Simulation summary

| formula | symmetry | case | theory | result | observed |
|---|---|---|---|---|---|
| TbPt₂Zn | Fm-3m | - | PBE | density ρ 13.88 g/cm^3; energy above the convex hull of competing phases 102 meV atom⁻¹; DOS at E_F 0.45 per eV per atom | - |
| AuCd | Cmcm | - | r2SCAN | E_form -0.21 eV atom⁻¹ | AuCd (phase not stated): formation enthalpy = -9.28 kcal/mol (298.15 K) |
| Na₃Ni₁₁Co₃O₂₈ | P1 | - | r2SCAN+rVV10 | E_form -1.16 eV atom⁻¹ | - |
| Zn₂(NH₂)P | Cm | - | r2SCAN | E_form -0.26 eV atom⁻¹ | - |
| Li₂Ba₄Bi₃ | I4/mmm | - | r2SCAN | E_form -1.01 eV atom⁻¹ | - |
| VP₂O₇ | Cm | - | PBE | density ρ 3.90 g/cm^3; energy above the convex hull of competing phases 348 meV atom⁻¹; cohesive energy per atom 5.27 eV atom⁻¹ | - |
| AgCoF₃ perovskite | - | start: HSE06 | spin-polarised G0W0 from HSE06 (with PBE+U's spin-orbit coupling added) | SOC-corrected G₀W₀ bandgap (HSE06 starting point) 3.61 eV; splitting between majority- and minority-spin CBMs (HSE06-based G0W0, SOC included) 0.00 eV | - |
| Ti₂N₂IF | P2₁/m | - | r2SCAN+rVV10 | E_form -1.98 eV atom⁻¹ | - |
| ordered K₀.₅Na₀.₅Cl | R-3m | - | r2SCAN+rVV10 | E_form -2.20 eV atom⁻¹ | - |
| CuMg₂GaS₄ | Pmn2₁ | - | r2SCAN+rVV10 | magnetization M 0.00 μB per atom | - |
| LiNiF4 | P21/c | element: Li | r2SCAN+U | average lithium binding energy E_b 6.99 eV atom⁻¹; average voltage for full Li extraction 6.99 V; volume change upon lithium uptake relative to the lithium-free structure 4.7 %; E_hull of the fully Li-depleted phase (that phase excluded from the hull) 69 meV atom⁻¹; average deinsertion voltage V_av (100% of Li removed) 6.99 V | - |
| RbAl₂F₇ | P4/mmm | - | HSE06 | E_form -3.59 eV atom⁻¹ | - |
| filled skutterudite LaFe₄P₁₂ | - | - | r2SCAN | K_0 164 GPa | bulk modulus = 150 GPa (powder, high-pressure synchrotron XRD) |
| WO₃ | P6 | - | r2SCAN | magnetization M 0.00 μB per atom | - |
| Zr4TiPb3 | Cmcm | - | PBE | E_form -0.18 eV atom⁻¹ | - |
| NaCaScF₆ | P-3 | - | r2SCAN | density ρ 3.68 g/cm^3; cohesive energy per atom 5.35 eV atom⁻¹ | - |